First-principles data

Experiment gives BP (F-43m) a volume of 11.77 Å³/atom (diffraction).
Q: What does DFT-PBEsol give for wurtzite BP (space group P6_3mc)?
A: The cell volume per atom is 11.5 Å³/atom.

Q: What does DFT (r2SCAN) give for B3As2Sb (space group P3m1) (biaxially strained by -1.5% in the (10-10) plane)?
A: The calculated Eg^dir is 1.624 eV.

Task: estimate the MACE-MPA-0 (machine-learned potential) result for TaNb2V2Mo (space group Cmmm).
Answer: polycrystalline shear modulus in the Voigt-Reuss-Hill approximation 49.78 GPa, VRH Young's modulus 137.8 GPa, νH 0.384, polycrystalline longitudinal sound velocity 5.244 km s⁻¹, shear sound speed (polycrystalline) 2.276 km s⁻¹ and Debye temperature from elastic wave velocities 302.1 K

Q: What does DFT (r2SCAN) give for SrZnSeO5 (space group C2/c) (remark: without LO-TO splitting)?
A: The top zone-centre optical mode is 737 cm⁻¹.

Task: estimate the PET-OMAD-S (machine-learned potential) result for Ti8Mo2NiPt (space group I4/mmm) (biaxially strained by +1.5% in the (100) plane).
Answer: cell volume per atom 15.4 Å³/atom

Q: What does DFT (r2SCAN) give for Al3BN2P2 (space group P-4m2) (remark: doubtful)?
A: The electron band mass is 0.37 m_0.

Q: What does hybrid DFT (HSE06) give for MgPt2Ga (space group I4/mmm)?
A: The N(E) within ~0.2 eV of EF is 0.175 states/eV per atom, the average vF is 13.00 10⁵ m/s, the polycrystalline shear modulus in the Voigt-Reuss-Hill approximation is 67.86 GPa, the VRH Young's modulus is 179.6 GPa, the single-crystal elastic constant C11 is 225.3 GPa and the single-crystal elastic constant C12 is 165.2 GPa.

Q: What does vdW-DF3-opt1 give for Sc3Ir2Zn (space group P4/mmm) (remark: doubtful)?
A: The N(E) within ~0.2 eV of EF is 0.364 states/eV per atom.

Task: estimate the DFT (LDA) result for TeSe2 (space group C2) (-1.5% biaxial strain in the (010) plane) (remark: doubtful: it relaxed to a cell whose proportions differ from the given one's by over 8%).
Answer: energy relative to the unstrained structure 3.811 meV/atom and half-trace of the in-plane stress tensor (compression negative) -1.537 GPa

Q: What does DFT (LDA) give for TaMoAs2 (space group Imm2)?
A: The formation energy from the elements is -0.44 eV/atom.

Q: What does TASK give for Gd2AsN (space group P4/mmm)?
A: The magnetic moment per atom is 3.50 Bohr magnetons per atom.

Task: estimate the DFT (r2SCAN) result for LiAgCu (space group Imm2).
Answer: electron-phonon coupling constant λ 0.244 and electronic mean free path ℓ at room temperature 20.97 nm

Task: estimate the hybrid DFT (HSE06) result for Ca2CuO2Cl (space group R-3m).
Answer: calculated Eg^dir 4.327 eV

Q: What does MACE-MPA-0 (machine-learned potential) give for CsYIn2Br6 (space group R3)?
A: The formation energy from the elements is -1.56 eV/atom.

Q: What does DFT (r2SCAN) give for Cs2Sb2STe2Se (space group P1)?
A: The formation energy from the elements is -0.73 eV/atom.

Q: What does HLE16 give for CaMnCr4Se8 (space group F-43m) ([111] axis strained uniaxially by -1%)?
A: The maximum spin magnetic moment on a single atom is 4.520 μB.